Crystal & Symmetry & Method & Result & experimental value \\
\hline
hexagonal lanthanum oxysulfide & - & DFT (r2SCAN) & unit cell dimension a 4.059 Å; c lattice constant 6.963 Å & a = 4.045 Å (hexagonal) \\
GdCOB (Ca$_{4}$GdO(BO$_{3}$)$_{3}$) & Cm & vdW-DF3-opt2 & unit cell dimension a 8.064 Å; unit cell dimension b 15.998 Å; c lattice constant 3.540 Å; β 101.16 ° & a = 8.105, b = 16.032, c = 3.56 Å (295 K, powder XRD, on the paper's own axes) \\
barium tin sulfide (Ba$_{8}$Sn$_{4}$S$_{15}$) & Pca2$_{1}$ & r2SCAN0 & unit cell dimension a 28.845 Å; unit cell dimension b 8.595 Å; c lattice constant 25.509 Å & - \\
gamma′-trinickel aluminide & Pm$\bar{3}$m & r2SCAN+D4 & unit cell dimension a 3.515 Å & a = 3.56 Å \\
Li3BO3 & P21/c & PBE0 & unit cell dimension a 3.252 Å; unit cell dimension b 9.129 Å; c lattice constant 8.287 Å; β 101.28 ° & - \\
niobium iron antimonide half-Heusler & - & OFR2 & unit cell dimension a 5.908 Å & a = 5.95 Å (half-Heusler, ceramic) \\
Dy-211 (BaDy$_{2}$CuO$_{5}$) & - & r2SCAN+rVV10 & unit cell dimension a 12.107 Å; unit cell dimension b 5.637 Å; c lattice constant 7.097 Å & a = 12.206, b = 5.673, c = 7.136 Å (diffraction, on the paper's own axes) \\
GdCd$_{4}$O(BO$_{3}$)$_{3}$ & Cm & r2SCAN0 & unit cell dimension a 7.894 Å; unit cell dimension b 15.638 Å; c lattice constant 3.513 Å; β 100.16 ° & - \\